Calculated properties

Calculations on ZnGaSn (Fmmm, No. 69) with BLYP (remark: doubtful: it includes the strain energy of another functional's geometry) yield an E_f of 0.16 eV per atom.

With DFT-LDA, we obtain for ordered Mg0.6Zn0.4Te (I-4m2, No. 119) a computed bandgap of 1.51 eV.

Calculations on Cd2Hg2ZnSe5 (R3m) with r2SCAN0 yield a cell volume per atom of 27.5 Å³ per atom.

With SCAN+rVV10, we obtain for LuSi2NbO8 (I-4, No. 82) (remark: doubtful: it includes the strain energy of another functional's geometry) an E_f of -3.23 eV per atom.

Calculations on TiCrMo (Imma) with HSE06 hybrid DFT yield a computed bandgap of 0.00 eV.

Calculations on Ba2BiTaO6 (C2/m, No. 12) with DFT-LDA yield a computed smallest direct gap of 2.426 eV. In experiments on Ba2BiTaO6 (R-3), the band gap is 3.2 eV (film, 40 nm, optical absorption).

Calculations on W2CuPt (Pmmm) with MACE-MPA-0 (machine-learned potential) yield an E_f of 0.07 eV per atom.

Calculations on In4Al2PAs5 (P3m1) with PET-MAD-S 1.6 (machine-learned potential) yield a cell volume per atom of 26.1 Å³ per atom.

Calculations on Re3S4SeTe (Cm, No. 8) with rVV10 yield an E_f of -0.27 eV per atom.

Calculations on BiAsO4 (bismuth orthoarsenate) (I4_1/a, No. 88) with r2SCAN meta-GGA yield a computed bandgap of 3.46 eV.

With DFT (PBEsol), we obtain for Ti3RePt2 (P4/mmm, No. 123) a bulk modulus of 221 GPa.

Calculations on Lu3CuO6 (P-1, No. 2) (+2% uniaxial deformation along [100]) with r2SCAN+D4 yield a computed smallest direct gap of 1.129 eV.

With r2SCAN meta-GGA, we obtain for Ni2InSn (P4/mmm, No. 123) a ρ(300 K) of 22.2 μΩ-cm.

Calculations on AlGa3Sb3As (Pm, No. 6) with r2SCAN meta-GGA yield a cell volume per atom of 27.4 Å³ per atom.

With rVV10, we obtain for ReSSe (C2/m) a lowest optical phonon frequency at Γ (imaginary shown as negative) of -225.7 cm⁻¹.

With DFT-LDA, we obtain for GaAlAsSb (P3m1, No. 156) a computed bandgap of 0.00 eV.

Calculations on GaAl2B2As5 (R3m, No. 160) with CAM-B3LYP yield a computed bandgap of 3.65 eV.

Calculations on K2ZrCl2I4 (C2/m, No. 12) with r2SCAN+D3(BJ)-ATM (remark: without LO-TO splitting) yield a maximum zone-center phonon frequency (no LO-TO splitting) of 317 cm⁻¹.

Calculations on LaAuSeTe (R-3m) with HSE06 hybrid DFT (remark: doubtful) yield a computed bandgap of 0.38 eV.

With DFT-LDA, we obtain for NbIr3 (P63/mmc) (remark: doubtful: it includes the strain energy of another functional's geometry) an E_f of -0.64 eV per atom.

With rVV10, we obtain for CuC2NH2Br (P-1, No. 2) ((010) in-plane biaxial strain of -2.4%) a cell volume per atom of 13.5 Å³ per atom. As measured, unstrained CuC2NH2Br (P-1) has a volume of 13.89 Å³/atom (120 K, diffraction).

With EV93, we obtain for MgBeHg2S4 (I-42m, No. 121) a mean clamped-ion dielectric constant of 6.058 and a n∞ (orientational average) of 2.461.

With r2SCAN meta-GGA, we obtain for bct elemental silicon (I4/mmm, No. 139) a lattice parameter a of 6.649 Å, a unit-cell parameter c of 3.842 Å, a density of 2.197 g/cm3, a mean NN distance of 2.342 Å, a shortest bond length from Si to its first coordination sphere of 2.342 Å and a longest Si–X distance (X = first-shell neighbor) of 2.378 Å. As measured, Si (diamond, Fd-3m) has a density of 2328 kg/m³ (298 K).

With DFT-LDA, we obtain for Sn3Si2Ge (Imm2) (-1% biaxial strain in the (001) plane) (remark: without LO-TO splitting) a maximum zone-center phonon frequency (no LO-TO splitting) of 395 cm⁻¹.

With r2SCAN+D3(BJ)+SOC, we obtain for RbTaSCl4 (C2, No. 5) (remark: doubtful) a directional harmonic mean hole mass ⟨1/mh*⟩⁻¹ of 2.890 m₀.

With DFT (PBEsol), we obtain for NiPtBr6 (R-3, No. 148) (remark: not the ground state) an isotropic shear modulus μ (Hill approximation) of 20.67 GPa, an E_VRH of 52.39 GPa, an elastic tensor component C11 of 55.87 GPa, an elastic tensor component C12 of 15.38 GPa, an elastic tensor component C13 of 33.89 GPa and an elastic tensor component C33 of 78.44 GPa.

Calculations on Ba2Fe2Rh2BiAs3 (C2, No. 5) with MACE-MPA-0 (machine-learned potential) (remark: doubtful: it relaxed to a cell whose proportions differ from the given one's by over 8%) yield an E_f of -0.53 eV per atom.

Calculations on Ti4HfC4 (I4/m, No. 87) with r2SCAN meta-GGA (remark: without LO-TO splitting) yield a maximum zone-center phonon frequency (no LO-TO splitting) of 653 cm⁻¹.

With optB88-vdW, we obtain for Li6S2Se (I4/mmm, No. 139) a cell volume per atom of 16.2 Å³ per atom.

With DFT-LDA, we obtain for HfTa2S5Se (P3m1) a cell volume per atom of 19.1 Å³ per atom.

With AM05, we obtain for LaAg (Cmcm, No. 63) a D(E) averaged from about 0.2 eV below to about 0.2 eV above EF of 1.054 states/eV per atom and a mean magnitude of the group velocity on the Fermi surface of 2.594 10⁵ m/s.

Calculations on TiTa2N (P4/nmm, No. 129) with HISS yield a cell volume per atom of 14.0 Å³ per atom.